When BaMnO3 (P63cm) is measured, the ordered moment is 1.31 μB (for Mn, at 1.7 K, by neutron diffraction, on a powder). According to GGA-PBEsol, low-temperature 2H-barium manganite (+1% uniaxial strain along [0001], other dimensions held) has a largest spin moment on one atom of 2.713 μB, an energy relative to the unstrained cell of 0.731 meV/atom and a uniaxial stress, positive in tension of 2.067 GPa.
According to SevenNet-0 (machine-learned potential), Ca2ZrTiO6 (R3m, No. 160) has a volume of 13.3 Å³ per atom.
According to GGA-PBEsol, Mg3ZnSn2O8 (R-3m, No. 166) (+0.8% uniaxial strain along [0001]) has a mean transverse strain of -0.202 %.
According to GGA-PBEsol, InAl3O6 (R3, No. 146) (+2% biaxial strain in the (0001) plane) has a lowest optical phonon at the zone centre (negative if imaginary) of 169.8 cm⁻¹, a mean electronic relative permittivity of 3.779, a long-wavelength refractive index (mean over directions) of 1.944 and a birefringence (extraordinary less ordinary index) of -0.042.
According to TPSS, Ba2OsAlO6 (Fm-3m, No. 225) (remark: not the ground state) has an energy of formation of -2.35 eV per atom.
At the GGA-PBE level, In2GaSbAs2 (Imm2, No. 44) shows a density of 5.329 g/cm³, a mean distance to the nearest neighbour of 2.590 Å, a lattice constant a of 4.382 Å, a lattice constant b of 13.07 Å, a lattice constant c of 6.211 Å and a mean distance from the Sb site to its 4 nearest neighbours of 2.771 Å.
According to rev-vdW-DF2, 1T-tantalum diselenide (+1% biaxial strain in the (0001) plane) (remark: without LO-TO splitting) has a top optical phonon of 257 cm⁻¹.
At the rSCAN level, HfZr2SiO8 (Pm, No. 6) shows a hole mass (harmonic mean over directions) of 2.139 m_e.
According to GGA-PBEsol, AgCu4NiSn2 (R3m, No. 160) has a volume of 14.4 Å³ per atom.
At the PBE+D3(BJ) level, Zn4Te3S (Cc, No. 9) (P1 order with 42% unlike pairs) shows a mean electron mass of 0.12 electron masses.
According to GGA-PBEsol, In4Te2SeS (Cm, No. 8) has a lattice constant a of 11.49 Å, a lattice constant b of 6.822 Å, a lattice constant c of 8.101 Å, a density of 6.080 g/cm³, a mean distance to the nearest neighbour of 2.775 Å and a β of the conventional cell of 134.7 °.
Experiment gives Ga0.75Al0.25As (alloy, F-43m) a band gap of 1.81 eV (film, 300 K, direct, reflectivity). At the DFT-LDA level, Ga3AlAs4 (P3m1, No. 156) shows a calculated band gap of 0.55 eV.
According to GGA-PBEsol, YBiH2O4 (Pm, No. 6) has a mean distance from the Bi site to its 7 nearest neighbours of 2.442 Å.
According to DFT-LDA, InGa3Se2S2 (P3m1) (-3% uniaxial strain along [1-100]) has a volume of 22.7 Å³ per atom.
According to HSE, Rb2S3 (rubidium trisulfide) (Cmc21, No. 36) has a calculated smallest direct gap of 2.427 eV.
At the GGA-PBE level, a sheet of SnGeTe2 shows a mean in-plane Young's modulus of the sheet of 30.45 N/m.
Experimentally, Ge (P63/mmc) has a highest zone-centre phonon of 299.4 cm⁻¹ (nanostructure, doped, polarised micro-Raman at room temperature). According to r²SCAN, hexagonal close-packed germanium (remark: without LO-TO splitting) has a top optical phonon of 101 cm⁻¹.
At the GGA-PBEsol level, Mn2SbCl (P3m1, No. 156) (on the lattice of Mn2AsCl) shows a mean distance to the nearest neighbour of 2.508 Å and a mean distance from the Sb site to its 4 nearest neighbours of 2.634 Å.
According to GGA-PBE, SiC7 (P-43m, No. 215) has an energy of formation of 0.43 eV per atom.
According to r²SCAN, hcp Pd (P63/mmc) (+1% biaxial strain in the (10-10) plane) has a lowest optical phonon at the zone centre (negative if imaginary) of 50.85 cm⁻¹.
At the GGA-PBE level, HfTi2Nb3N6 (C2/m, No. 12) (+2% uniaxial strain along [001]) shows a density of states within about 0.4 eV of the Fermi level of 0.424 states/eV per atom.
At the r²SCAN level, LaYTaNbO8 (P2) shows a hole mass (harmonic mean over directions) of 1.889 m_e.
According to r²SCAN, Au (gold) (I4/mmm, No. 139) has a density of states within about 0.2 eV of the Fermi level of 0.262 states/eV per atom and a mean Fermi velocity of 14.76 10⁵ m/s.
At the MACE-MPA-0+D3(BJ) (machine-learned potential) level, SnSiO4 (P-3m1, No. 164) shows a volume of 22.1 Å³ per atom.